We ran HISS on CuBC4N4 [P-43m] (-2.4% biaxial strain in the (111) plane) and found that its computed Eg^dir is 5.579 eV.
We ran HSE on tetragonal ordered In₀.₂₅Ga₀.₂₅Al₀.₅N [#82] and found that its computed Eg^dir is 3.325 eV.
When Ca4Nb2Se9 [P63/m] is calculated with HSE, the computed Eg^dir is 1.934 eV.
When orthorhombic BaPtO₃ [#63] is calculated with mBJ, the computed Eg^dir is 1.514 eV.
When monoclinic Al₄GeO₈ [#12] (-1% [100] uniaxial strain) is calculated with DSH, the computed Eg^dir is 8.091 eV.
We ran TASK on trigonal TiSi₂C₃ [#156] (at 10 gigapascals) and found that its computed Eg^dir is 1.567 eV.
We ran HSE on RbCl2F [P4/mmm] (+0.5% uniaxial strain along [100]) and found that its computed Eg^dir is 4.217 eV, its energy relative to the unstrained structure is 0.053 meV per atom and its uniaxial tensile stress (negative in compression) is 0.120 GPa.
We ran HSE on trigonal ordered Ge₀.₇₅Si₀.₂₅ [#156] (+2% biaxial (0001) strain at constant perpendicular cell length) and found that its computed Eg^dir is 0.291 eV.
We ran HSE on monoclinic Ag₂GeS₃ [#9] (biaxially strained by -1% in the (010) plane) and found that its computed Eg^dir is 1.632 eV, its energy relative to the unstrained structure is 1.139 meV per atom and its average in-plane stress (σxx + σyy)/2 (tensile > 0) is -0.804 GPa. Measurements on unstrained Ag2GeS3 (Cmc21) find a smallest direct gap of 2.13 eV (powder, UV-vis diffuse reflectance).
We ran DD-PBE0 on triclinic Hg₂SbI₂ [#2] and found that its computed Eg^dir is 2.208 eV.
When trigonal ordered Ga₀.₅Al₀.₅N [#156] is calculated with HSE, the computed Eg^dir is 4.227 eV.
When trigonal RbLiZnO₂ [#156] is calculated with HSE, the computed Eg^dir is 3.237 eV.
When monoclinic MgPb₄Se₅ [#12] is calculated with GGA-PBEsol, the computed Eg^dir is 0.686 eV.
When trigonal IrTeBr [#156] is calculated with r²SCAN+rVV10, the computed Eg^dir is 1.601 eV.
We ran HSE on rhombohedral ordered Hg₀.₂Cd₀.₆Zn₀.₂Te [#160] and found that its computed Eg^dir is 1.043 eV.
When cubic ZnO₂ (biaxially strained by +1% in the (110) plane) is calculated with QSGW, the computed Eg^dir is 6.409 eV.
When rhombohedral KNaLiSb [#160] is calculated with HSE, the computed Eg^dir is 0.772 eV.
When CsCl-type CsBr is calculated with LDA, the computed Eg^dir is 4.524 eV. Measurements on it find a band gap of 7.3 eV (CsCl type, mostly low-temperature values).
When rhombohedral ordered Ga₀.₅In₀.₅Se [#160] is calculated with HSE, the computed Eg^dir is 0.999 eV.
When chalcopyrite CuGaTe₂ is calculated with HISS+SOC, the computed Eg^dir is 1.551 eV. Measurements on it find a band gap of 1.24 eV (at about 300 K).
When trigonal BaMgO₂ [#152] is calculated with PBEsol0, the computed Eg^dir is 5.588 eV.
We ran DD-RSH-CAM on tetragonal ordered Mg₀.₅Zn₀.₅Te [#115] and found that its computed Eg^dir is 2.764 eV.
We ran HSE on rhombohedral Ga₇P₃As₃Sb [#160] and found that its computed Eg^dir is 0.617 eV.
When tetragonal YScIn₂N₄ [#123] (biaxially strained by +1.2% in the (001) plane) is calculated with revM11, the computed Eg^dir is 5.981 eV.